{"compound": "Ge1 Si1 W1", "space_group": "Fmm2", "method": "DFT-PBEsol", "remark": "doubtful: it relaxed to a cell whose proportions differ from the given one's by over 8%", "mean density of states in a window of roughly ±0.4 eV centred on E_F [states/eV per atom]": 0.207}
{"compound": "cesium lead bismuth chloride CsPbBiCl6", "space_group": "P312", "system": "(11-20) surface plane, d_slab = 11.0 Å", "method": "DFT-r2SCAN", "specific surface energy [J/m²]": 0.1}
{"compound": "WZ indium monophosphide", "method": "SOGGA", "G_VRH [GPa]": 31.38, "Hill Young's modulus E_H [GPa]": 81.72, "single-crystal elastic constant C11 [GPa]": 114.0, "single-crystal elastic constant C12 [GPa]": 51.26, "single-crystal elastic constant C13 [GPa]": 39.12, "single-crystal elastic constant C33 [GPa]": 132.3, "measured": "InP (F-43m): shear modulus = 33 GPa, Young's modulus = 95 GPa (polycrystal)"}
{"compound": "Be1 S3 Se3 Zn5", "space_group": "Cm", "system": "As substituting for S (site 2 of 3), 1/9 substitution", "method": "DFT-r2SCAN", "unit cell dimension a [Å]": 16.71, "lattice parameter b [Å]": 3.868, "lattice parameter c [Å]": 7.747, "mean distance between the dopant and its 4 nearest neighbours [Å]": 2.382, "change in average atomic volume [%]": 0.879}
{"compound": "calcium manganese germanide CaMn4Ge6", "space_group": "I-42m", "system": "(001) surface plane, d_slab = 4.4 Å", "method": "DFT-PBEsol", "specific surface energy [J/m²]": 1.5}
{"compound": "barium gallium silicide Ba5GaSi2", "space_group": "Fmmm", "system": "K substituting for Ba (13-fold site), 1/20 substitution", "method": "DFT-PBEsol", "mean density of states in a window of roughly ±0.4 eV centred on E_F [states/eV per atom]": 0.903}
{"compound": "S1 Se2 Zn3", "space_group": "P3m1", "system": "neutral S vacancy (site 1 of 2), supercell size: 36 atoms, reference: pure elements", "method": "DFT-HSE06", "remark": "doubtful: it includes the strain energy of another functional's geometry", "energy of formation [eV]": 3.9}
{"compound": "lanthanum copper nickel germanide LaCuNiGe2", "space_group": "P4/nmm", "system": "(100) surface plane, d_slab = 4.2 Å", "method": "DFT-r2SCAN", "specific surface energy [J/m²]": 1.2}
{"compound": "L12 Pt3Al(311) slab", "system": "d_slab = 7.0 Å", "method": "DFT-HSE06", "mean density of states in a window of roughly ±0.2 eV centred on E_F [states/eV per atom]": 0.435}
{"compound": "MgCd4O5", "space_group": "I4/mmm", "system": "(001) surface, 11.5 Å film", "method": "DFT (LDA)", "remark": "doubtful: it includes the strain energy of another functional's geometry", "specific surface energy [J/m²]": 1.0}
{"compound": "Ca2GeO4", "space_group": "Fddd", "method": "DFT-r2SCAN", "average volume per atom [Å³/atom]": 14, "measured": "Ca2GeO4 (Pnma): volume = 14.46 Å³/atom (295 K, diffraction)"}
{"compound": "Ni2ZnAl2 intermetallic", "space_group": "P-3m1", "method": "PBEsol+DMFT", "largest screened d-shell local moment in the paramagnetic phase [μB]": 0.026, "maximum equal-time d-shell moment [μB]": 0.931, "quasiparticle mass renormalisation": 1.125}